First-principles data

Calculations on MoSeTe (R3m) with PBE+D3(BJ) yield a calculated minimum direct band gap of 1.304 eV. Calculations on Sc$_{2}$InAl$_{3}$Mg$_{3}$O$_{12}$ (Cm, monoclinic) with r²SCAN yield an electron effective mass of 0.43 m₀. Calculations on substitutional phosphorus on the silicon site in SiGe (P3m1, trigonal) (1 in 18) with PBEsol yield a calculated electronic gap between occupied and empty levels of 0.000 eV. Calculations on TiHf$_{2}$NbO$_{8}$ (Pmmm, orthorhombic) with revPBE yield a magnetic moment per atom of 0.0 Bohr magnetons per atom. Calculations on Mg$_{3}$CdO$_{4}$ (C2/m, monoclinic) with PBE0@PBE yield a calculated band gap E$_{g}$ of 4.4 eV. With PBE+D3(BJ), we obtain for a 2D slab of W$_{2}$Mo$_{2}$S$_{5}$Te$_{3}$ (Cm, monoclinic) (2 layers) an energy of cleavage of 0.5 J/m^2. With HSE06, we obtain for a Cd$_{5}$Se$_{2}$Te$_{3}$(010) slab (Cm, monoclinic) (9.1 Å film) a conduction band minimum below the vacuum level of 3.9 eV. With PBEsol, we obtain for the (110) surface of anatase-type ZrO2 (I41/amd) (8.5 Å film) an ionisation energy of 6.3 eV. Measurements on bulk AuSn2 (Pbca) find a band gap of 0 eV (a metal, no gap). Calculations on the (001) surface of AuSn2 (Pbca) (5.9 Å film) with PBEsol yield a calculated band gap E$_{g}$ of 0.0 eV. Calculations on La4Ru2MnFeSi4 (I-42m) with PBEsol (remark: doubtful: it includes the strain energy of another functional's geometry) yield a ΔH$_{f}$ of -0.6 eV atom⁻¹. Experiment gives GaAl3O6 (alloy, R-3c) a band gap of 7.88 eV (film, XPS energy-loss onset). Calculations on GaAl$_{3}$O$_{6}$ (Cm, monoclinic) with PBE0@PBE yield a calculated widest band gap in the vicinity of the Fermi level of 6.445 eV and a calculated electronic gap between occupied and empty levels of 6.445 eV. Calculations on an InAlP$_{2}$(11$\bar{2}$0) slab (P3m1, trigonal) (6.0 Å film) with PBEsol yield a conduction band minimum below the vacuum level of 4.5 eV. With PBEsol, we obtain for substitutional tin on the indium site in InAlN$_{2}$ (R3m, rhombohedral) (1 in 7) a substitution energy of 0.7 eV. Calculations on a MgZrN$_{2}$(11$\bar{2}$0) slab (R$\bar{3}$m, rhombohedral) (6.4 Å film) with rVV10 (remark: doubtful: it includes the strain energy of another functional's geometry) yield an E$_{surf}$ of 2.5 J/m^2. Calculations on a neutral Ga vacancy (site 2 of 2) in defect chalcopyrite ZnGa2Te4 (I-4) (35-atom cell, from the pure elements) with PET-OMat-S (machine-learned potential) yield a formation energy E$_{f}$ of 2.1 eV. With PBEsol, we obtain for the (101) surface of FeSn2 (I4/mcm) (6.1 Å film) (remark: not the ground state) a magnetic moment per atom of 0.6 Bohr magnetons per atom. With HSE06, we obtain for As substituting for Se in Mg3S2Se (P-3m1) (1 in 4) a calculated widest band gap in the vicinity of the Fermi level of 1.841 eV and a calculated electronic gap between occupied and empty levels of 0.000 eV. Calculations on a GaAl$_{4}$As$_{5}$(100) slab (Imm2, orthorhombic) (4.0 Å film) with PBE yield an ionisation energy of 5.5 eV. With SevenNet-0 (machine-learned potential), we obtain for V2SeS (Pmmn) an incompressibility of 96 GPa. Calculations on In$_{3}$Ga$_{3}$Sb$_{2}$As$_{4}$ (Cm, monoclinic) with r²SCAN yield a minimum distance between any two atoms of 2.474 Å. Calculations on a NiZnAl$_{4}$(100) slab (I422, tetragonal) (9.1 Å film) with r²SCAN yield a near-Fermi-level density of states (DOS, window half-width ≈ 0.2 eV) of 0.385 states/eV per atom. Calculations on the (010) surface of Al2Ga2P2AsSb (Cm) (8.0 Å film) with PBEsol yield a nearest-neighbor distance averaged over all atoms of 2.391 Å, a film thickness t from the outermost nuclear positions of 7.119 Å and a minimum distance between any two atoms of 2.326 Å. With SevenNet-l3i5 (machine-learned potential), we obtain for SrInAs (P3m1, trigonal) a ΔH$_{f}$ of -0.6 eV atom⁻¹. With LDA, we obtain for the (110) surface of BeCo2Si (Fm-3m) (3.8 Å film) (remark: doubtful: it includes the strain energy of another functional's geometry) an E$_{surf}$ of 2.9 J/m^2. With PBE, we obtain for a ZnGeN$_{2}$(11$\bar{2}$0) slab (P3m1, trigonal) (6.4 Å film) an ionisation energy of 5.4 eV. With PET-OMat-S (machine-learned potential), we obtain for substitutional germanium on the arsenic site (site 1 of 2) in Na$_{2}$LiGaAs$_{2}$ (Cmce, orthorhombic) (1 in 8) a substitution energy of 1.4 eV. Calculations on substitutional germanium on the gallium site (3-fold site) in FeGa$_{3}$ (P4$_{2}$/mnm, tetragonal) (8.33% Ge) with PBE yield a total spin moment per cell of 0.985 μ_B and a highest spin magnetic moment among all atomic sites of 0.311 μ_B. Calculations on a LiCu$_{3}$(100) slab (I4/mmm, tetragonal) (7.3 Å film) with PBE yield a calculated band gap E$_{g}$ of 0.0 eV. Calculations on a CsSbO$_{2}$(001) slab (C2/c, monoclinic) (7.1 Å film) with HSE06@PBE yield a calculated minimum direct band gap of 3.592 eV. With r²SCAN+D3(BJ)-ATM, we obtain for a 2D slab of HfPtSe$_{2}$Te$_{2}$ (remark: doubtful) a work function of 4.4 eV. With PBEsol, we obtain for a neutral aluminum vacancy (site 1 of 2) in InAl$_{3}$NAs$_{3}$ (Cm, monoclinic) (32-atom cell) (remark: doubtful: the moment doesn't fit the electron count, so bands are partly filled on this k-mesh) a total spin moment per cell of 0.664 μ_B and a highest spin magnetic moment among all atomic sites of 0.146 μ_B. Calculations on a sheet of ZrTaSnSe6 with PBE yield a ΔH$_{f}$ of -0.8 eV atom⁻¹.